CdBeGe₂P₄ (I4̄) was studied in HSE06, where its calculated band gap equals 1.7 eV. Within a search for surface states (r2SCAN), barium metaniobate (Pbam) (remark: may differ on a face or cut of like energy) is found to have a calculated reach of empty surface states into the gap of 0.05 eV, a calculated reach of filled surface states into the gap of 0.07 eV and a calculated part of the gap that surface states fill of 0.12 eV. Within r²SCAN, the (301) facet of indium vanadate (I4₁/amd) is found to have a surface energy of 0.7 J/m². Ti3Tc2Tl (P4/mmm) was studied in r²SCAN, where its volume equals 16 Å³ per atom. The (110) facet of Mn₅Si₂ (P4₁2₁2) was studied in r²SCAN, where its surface energy equals 1.6 J/m². Mn2Fe (I4/mmm) was studied in r²SCAN, where its formation energy equals 0.1 eV per atom. The (110) surface of ZrFeIr (Imma) was studied in r²SCAN, where its surface energy equals 2.5 J/m². B19 PtV was studied in r²SCAN, where its volume equals 14 Å³ per atom. In experiments on PtV (P4/mmm), the volume is 14.08 Å³/atom (diffraction). The (0001) facet of zinc perrhenate (P3̄m1) was studied in band alignment in G0W0 (on r2SCAN's bands), where its ionisation energy by G0W0 equals 10.60 eV and its electron affinity by G0W0 at the most stable face equals 3.75 eV. Mn₂₄Si₈O₃₂BrF₁₅ (P1) was studied in r2SCAN+U, where its calculated band gap equals 3.0 eV. Within HSE06, Ti₈Ca₇SrO₂₄ (I4̄m2) is found to have a calculated band gap with spin-orbit coupling of 3.79 eV, a density of 4.21 g/cm³ and an energy above competing phases of 17 meV/atom. Within r²SCAN, AlCa₂Ge₂ (Ibam) is found to have a volume of 25 Å³ per atom. Within r²SCAN, a neutral O vacancy defect in InY₃O₆ (R3̄) (O-rich limit) is found to have a formation energy of 5.6 eV. The (110) facet of CuBaTe₂ (P4/nmm) was studied in r²SCAN, where its surface energy equals 0.3 J/m². Within r²SCAN, β-divanadium nitride is found to have a shear modulus of 151 GPa and a Young's modulus of 385 GPa. The (11̄0) facet of Al₄W₁₁ (P1̄) was studied in r²SCAN, where its surface energy equals 3.1 J/m². Within r²SCAN, the (312) facet of Ga₂Pt₄Ca (I4/mmm) is found to have a work function of 4.0 eV. An isolated Co impurity in CoY₂₀Si₁₁ (Amm2) was studied in r²SCAN, where its heat of solution of the dopant equals 0.34 eV, its heat of solution of the dopant at saturation equals 0.57 eV, its change of volume by one atom of the dopant equals -3.3 Å³ and its binding energy of the dopant with a vacancy equals 0.07 eV. Ti3Zn2N (P4132) was studied in r²SCAN, where its formation energy equals -0.8 eV per atom. The (112̄0) facet of Ga₄CdP₄S (R3m) was studied in r²SCAN, where its surface energy equals 0.8 J/m². Within r2SCAN+rVV10, Ho2GaSb4 (P-4m2) is found to have a volume of 26 Å³ per atom. gadolinium pyrosilicate (P2₁/c) was studied in r²SCAN (remark: the magnetic order is undecided), where its largest atomic moment equals 6.88 μB, its magnetisation equals 0.00 T and its lead of parallel spins over the best other order equals -1 meV per magnetic atom. Within r²SCAN, Er2GeS (I41/amd) (remark: 4f moments left out) is found to have a net magnetic moment of 0.0 μB per atom. Within r²SCAN, chalcopyrite copper gallium sulfide is found to have an energy of the cheapest swap of two unlike atoms of 1.23 eV. Within derived from a search for surface states (r2SCAN+rVV10), Sc3InS6 (Fdd2) (remark: a learned potential puts a cut that couldn't be used 0.06 J/m² lower) is found to have a share of the crystal's semilocal gap that the face keeps of 95 %. HgCsBr₂Cl (P4/mmm) was studied in r2SCAN+rVV10, where its bulk modulus equals 33 GPa. Within r²SCAN, the Li interstitial in AlFe₅Si₄ (P4/mmm) (remark: with the framework broken) is found to have a binding energy of one added Li atom of -5.56 eV. Within r²SCAN, Zn₂BaO₃ (Immm) is found to have a calculated least direct gap of 2.57 eV. Within r²SCAN, SnTe₅ (P2/m) is found to have a formation energy of 0.0 eV per atom. Cu2CdGeTe4 (I-4) was studied in r2SCAN+rVV10, where its density equals 6.04 g/cm³, its energy above competing phases equals 28 meV/atom, its cohesive energy equals 3.14 eV/atom and its states at Fermi level equals 0.03 per eV per atom. Experimentally, Cu2CdGeTe4 (stannite, I-42m) has a density of 6.12 g/cm³ (300 K, X-ray). Within r²SCAN, Pd₆YCa (P4/mmm) is found to have a density of 9.28 g/cm³, an energy above competing phases of 27 meV/atom, a cohesive energy of 4.55 eV/atom and a states at Fermi level of 0.65 per eV per atom. Ni₈TiSn₇B₁₆O₄₈ (R3̄) was studied in r2SCAN+U, where its volume equals 9 Å³ per atom.